Computed values

Crystal	Symmetry	Case	Theory	Remark	Result	measured
BiSc2O(0 0 1) surface	P4/nmm, tetragonal	slab thickness = 8.3 Å	hybrid DFT (HSE06)	-	WF 3.04 eV	-
RhTi2	I4/mmm, tetragonal	point defect Ta_Ti, 1-in-18 replacement	DFT (r2SCAN)	-	mean density of states in a window of roughly ±0.4 eV centred on EF 0.549 states/eV per atom	-
zinc metagermanate(0 0 1) surface	Pnma, orthorhombic	slab thickness = 10.0 Å	DFT-LDA	doubtful: it includes the strain energy of another functional's geometry	surface energy γ 1.80 J m-2	-
La6Ag5Al	Cmmm	-	DFT (PBEsol)	-	V/N 26.5 Å³ per atom	-
TiZr2GeO8	I-4, tetragonal	-	hybrid DFT (HSE06)	-	a 4.907 Å; length of lattice vector c 10.49 Å	-
Ga2BP3	P3m1, trigonal	point defect v_B× (site 1 of 2), supercell of 48 atoms	DFT (r2SCAN)	doubtful: the moment doesn't fit the electron count, so bands are partly filled on this k-mesh	computed maximum bandgap in the neighbourhood of the Fermi energy 0.259 eV; computed E_gap (HOMO-LUMO) 0.000 eV	-
Al4Pu(1 0 0) surface	Imma, orthorhombic	slab thickness = 8.8 Å	DFT-LDA	not the ground state	WF 3.84 eV	-
RbCaCO3F	P-6m2	-	hybrid DFT (HSE06)	-	computed VBM–CBM gap 6.08 eV	-
Co5Ru3	Cmm2, orthorhombic	point defect v_Co× (next to 8 Co and 4 Ru), supercell of 32 atoms	DFT (PBEsol)	-	mean density of states in a window of roughly ±0.4 eV centred on EF 1.341 states/eV per atom; spin polarisation near the Fermi level 1.38 %; cell spin magnetic moment 18.98 μB; largest local spin magnetic moment μ_spin 1.204 μB	-
Hg3MgSTe3	Pm, monoclinic	-	MACE-MPA-0 (machine-learned potential)	-	bulk modulus B 36 GPa	-
AuAgS2(0 1 0) surface	C2/m, monoclinic	slab thickness = 3.6 Å	DFT-LDA	-	mean density of states in a window of roughly ±0.2 eV centred on EF 0.709 states/eV per atom	-
LiNbO3-type MgTiO3	R3c	Cr substituting for Ti, 1 in 8	DFT (r2SCAN)	-	a 5.060 Å; length of lattice vector c 13.69 Å; doped-site bond distance d_avg, averaged over the 3 nearest neighbours 1.832 Å; atomic volume change ΔΩ/Ω0 -0.711 %	-
MnScGe	P4/nmm, tetragonal	-	DFT (PBEsol)	without LO-TO splitting	top zone-centre optical mode 288 cm⁻¹	-
IrCuS2(1 0 0) surface	C2/m, monoclinic	slab thickness = 11.7 Å	hybrid DFT (HSE06)	-	computed minimum direct energy gap 1.516 eV	-
Pb2FeNbO6	Fm-3m	-	PBEsol+DMFT	-	maximum PM-phase persistent d-shell moment 4.677 μB; largest instantaneous d-electron local moment 4.707 μB	-
WB2	R-3m	(10-11) surface, 12.3 Å film	DFT (PBEsol)	-	WF 4.68 eV	-
LaFeO3	Imma	-	PBEsol+DMFT	-	maximum PM-phase persistent d-shell moment 4.639 μB; largest instantaneous d-electron local moment 4.671 μB	-
VHfO4	P2_1/c, monoclinic	-	CHGNet 0.3.0 (machine-learned potential)	-	bulk modulus B 195 GPa	-
hexagonal Pt3Zr	-	point defect Y_Zr (site 2 of 2), 1-in-8 replacement	WC	-	mean density of states in a window of roughly ±0.4 eV centred on EF 0.338 states/eV per atom	-
platinum silicide(1 1 0) surface	I4/mcm, tetragonal	slab thickness = 11.6 Å	DFT (PBEsol)	-	WF 4.41 eV	PtSi (Pnma): work function = 4.97 eV
IrCa4(0 0 1) surface	I4_1/amd, tetragonal	slab thickness = 4.0 Å	r2SCAN+SOC	-	WF 2.61 eV	-
SrCrF5	C2/c	-	DD-RSH-CAM	-	computed maximum bandgap in the neighbourhood of the Fermi energy 10.59 eV; computed E_gap (HOMO-LUMO) 10.59 eV; largest local spin magnetic moment μ_spin 2.916 μB	-
FeSi-type ruthenium monosilicide	-	point defect Li_Si, 1-in-16 replacement	hybrid DFT (HSE06)	-	computed maximum bandgap in the neighbourhood of the Fermi energy 0.474 eV; computed E_gap (HOMO-LUMO) 0.000 eV	undoped RuSi (P213): band gap = 0.26 eV (electrical transport)
marcasite-type nickel diarsenide(1 0 0) surface	-	slab thickness = 9.5 Å	DFT-LDA	-	mean density of states in a window of roughly ±0.2 eV centred on EF 0.341 states/eV per atom	-
MnMgF4(1 1 0) surface	C2/c, monoclinic	slab thickness = 9.2 Å	DFT (PBEsol)	-	E_vac − E_CBM 2.69 eV	-
MoIr5Al4	P4/mmm	(101) surface, 11.4 Å film	DFT (PBEsol)	-	surface energy γ 3.01 J m-2	-
Mn2FeGaC	P4/mmm	-	PBEsol+DMFT	-	maximum PM-phase persistent d-shell moment 2.375 μB; largest instantaneous d-electron local moment 2.891 μB	-
CoAg3Cu2	C2/m	(100) surface, 4.1 Å film	hybrid DFT (HSE06)	-	mean density of states in a window of roughly ±0.2 eV centred on EF 0.273 states/eV per atom; spin polarisation near the Fermi level -4.07 %; largest local spin magnetic moment μ_spin 1.988 μB	-
Pt7Rh2La3	C2/m, monoclinic	point defect Xe_i×, 36-site supercell, all Δμ = 0 relative to the elemental phases	DFT (PBEsol)	-	formation enthalpy 7.42 eV	-
AgTi4C3	P6_3/mmc, hexagonal	point defect Au_Ag, 16.7% Au substitution	HSE12	-	mean density of states in a window of roughly ±0.4 eV centred on EF 0.254 states/eV per atom	-
NiSiP2	P3m1	-	DFT-LDA	-	mean density of states in a window of roughly ±0.4 eV centred on EF 0.375 states/eV per atom	-
Mg4SrBa5	P4/mmm, tetragonal	point defect Ca_Ba (4-fold site), 1-in-20 replacement	hybrid DFT (HSE06)	-	mean density of states in a window of roughly ±0.4 eV centred on EF 0.864 states/eV per atom	-